Computed values

According to r²SCAN+rVV10, B9 Br8 N9 Ni4 [P3m1, No. 156] (remark: the magnetic order is undecided) has a largest atomic moment of 1.55 μB, a magnetisation of 0.20 T and a lead of parallel spins over the best other order of 0.0 meV per magnetic atom.
As measured, Ba1 N2 Zr1 (P4/nmm) has a band gap of 1.97 eV (polycrystal, optical absorption edge). At the HSE06 level, Ba1 N2 Zr1 [P4/nmm, No. 129] shows a calculated band gap of 2.10 eV.
In the lab, AgCrO2 (R-3m) shows a smallest direct gap of 2.9 eV (powder, diffuse reflectance). At the HSE06 level, delafossite silver chromite [R-3m, No. 166] shows a calculated least direct gap of 3.08 eV.
At the r²SCAN with the coupling to phonons level, Al1 N1 Y3 [Pm-3m, No. 221] shows a Sommerfeld coefficient γ in r2SCAN, with any correction for spin-orbit coupling of 5.71 mJ/(mol K²).
At the r²SCAN+U level, O6 Pt2 V1 [C2/m, No. 12] shows a Debye mean of the sound speeds of 2.95 km/s, a highest sound speed in any direction of 7.17 km/s, a lowest sound speed in any direction of 1.47 km/s, an acoustic impedance of a polycrystal of 49.8 MRayl and a least lattice thermal conductivity at 300 K by Cahill's model of 1.07 W/(m K).
At the r²SCAN level, C1 Dy8 P6 [Fm-3m, No. 225] shows a shear modulus of 60 GPa and a Young's modulus of 146 GPa.
At the r²SCAN+rVV10 level, K2Te2 (potassium ditelluride) [Pbam, No. 55] shows an energy of formation of -1.01 eV/atom.
According to r²SCAN, Be2 Po3 Zn1 [Fdd2, No. 43] (temperature: 300) has a lattice thermal conductivity along c at 300 K by the Boltzmann equation in r2SCAN of 11.38 W/(m K).
According to Boltzmann equation in r²SCAN, Cs4 Ge2 Hg3 Se12 Zn3 [C2/c, No. 15] (temperature: 300) has a mean lattice thermal conductivity at 300 K by the Boltzmann equation in r2SCAN of 0.33 W/(m K), a lattice thermal conductivity in its worst direction at 300 K by the Boltzmann equation in r2SCAN of 0.25 W/(m K), a ratio of the best direction's lattice thermal conductivity to the worst's at 300 K by the Boltzmann equation in r2SCAN of 1.52, a mean width of the phonons, as a share of their frequency, in r2SCAN at 300 K of 5.6 % and a share of the lattice thermal conductivity that is tunnelling between modes in r2SCAN at 300 K of 44 %.
At the r²SCAN+U level, Cr5 Ho13 O42 Sb6 [P-1, No. 2] shows a shear modulus of 107 GPa and a Young's modulus of 270 GPa.
In experiments on AlN (F-43m), the smallest direct gap is 5.93 eV (film, spectroscopic ellipsometry). At the HSE06 level, AlN (aluminum nitride) [Pbam, No. 55] shows a calculated least direct gap of 5.49 eV.
At the optB86b-vdW level, Os1 Pt2 [P-3m1, No. 164] shows an energy of formation of 0.09 eV/atom.